In the lab, SiO2 (C2221) shows a volume of 15.08 Å³/atom (diffraction).
Task: estimate the DFT-PBEsol result for SiO2 (C2221).
Answer: volume 15 Å³ per atom

Task: estimate the GFN1-xTB (tight binding) result for hexagonal titanium selenide (TiSe2) (P6_3/mmc) (at 2 GPa).
Answer: density of states within about 0.2 eV of the Fermi level 0.849 states/eV per atom and enthalpy relative to the octahedral (1T) structure 132.7 meV/atom

Task: estimate the DFT-PBE result for rhombohedral ordered Ge0.125Si0.875 (R3m).
Answer: lattice constant a 3.889 Å, lattice constant c 38.10 Å, density 2.688 g/cm³ and mean distance to the nearest neighbour 2.372 Å

Task: estimate the DFT-PBE result for orthorhombic intermetallic MnFe2Pt2Pd7 (Pmm2).
Answer: density of states within about 0.4 eV of the Fermi level 0.902 states/eV per atom, spin polarisation near the Fermi level -26.10 % and largest spin moment on one atom 3.864 μB

Task: estimate the DFT-PBE result for PbTi2SnO6 (R32).
Answer: density 6.947 g/cm³, mean distance to the nearest neighbour 2.109 Å, lattice constant a 5.601 Å, lattice constant c 13.66 Å and mean distance from the Sn site to its 3 nearest neighbours 2.575 Å

Q: What does DFT-r2SCAN give for monoclinic sodium chromium oxide (NaCrO2) (C2/m) (on the lattice of CuCrO2)?
A: The largest spin moment on one atom is 2.755 μB.

Experimentally, Mg0.5Zn0.5O (alloy) has a band gap of 4.5 eV (film, metastable solid solution).
Q: What does HSE06@PBE give for rhombohedral ordered Mg0.5Zn0.5O (R3m) (at 2 GPa)?
A: The theoretical band gap is 3.5 eV.

Q: What does TPSS give for tetragonal Cd (I4/mmm)?
A: The density of states within about 0.2 eV of the Fermi level is 0.296 states/eV per atom and the mean Fermi velocity is 14.65 10⁵ m/s.

Q: What does DFT (LDA) give for a 2D form of ordered Ge0.5Sn0.5Se2 (+0.8% biaxial strain in its plane)?
A: The mean distance to the nearest neighbour is 2.577 Å, the height between the outermost atoms is 3.083 Å, the shortest distance from Sn to its first shell of neighbours is 2.671 Å and the longest distance from Sn to its first shell of neighbours is 2.680 Å.

Q: What does DFT-PBEsol give for trigonal calcium zinc phosphide (CaZn2P2) (P-3m1) (-2% biaxial strain in the (0001) plane)?
A: The theoretical band gap is 0.7 eV.

Q: What does MACE-MPA-0 (machine-learned potential) give for monoclinic indium yttrium aluminum nitride (InYAl4N6) (Cm)?
A: The lowest optical phonon at the zone centre (negative if imaginary) is 86.59 cm⁻¹.

Task: estimate the DFT-PBEsol result for monoclinic intermetallic Ti3WNi2Al6 (P2/m).
Answer: formation energy -0.4 eV per atom

Q: What does DFT-PBE give for tetragonal SnTiSrBaO6 (I-4)?
A: The electron effective mass is 0.52 electron masses.

Q: What does LDA+U give for orthorhombic strontium titanium tin oxide (Sr2TiSnO6) (Amm2) (on the lattice of Ba2TiSnO6)?
A: The theoretical smallest direct gap is 2.570 eV.

Task: estimate the MACE-MPA-0 (machine-learned potential) result for Hf4ZrN5 (R-3m).
Answer: volume 12 Å³ per atom

Q: What does DFT-PBEsol give for a 2D form of ordered Bi2Se0.5Te2.5 (+3.6% uniaxial strain in its plane, at right angles to a shortest lattice vector)?
A: The lattice constant a is 4.269 Å, the lattice constant b is 7.721 Å, the mean distance to the nearest neighbour is 3.064 Å, the height between the outermost atoms is 7.380 Å, the shortest distance from Te to its first shell of neighbours is 3.038 Å and the longest distance from Te to its first shell of neighbours is 3.205 Å.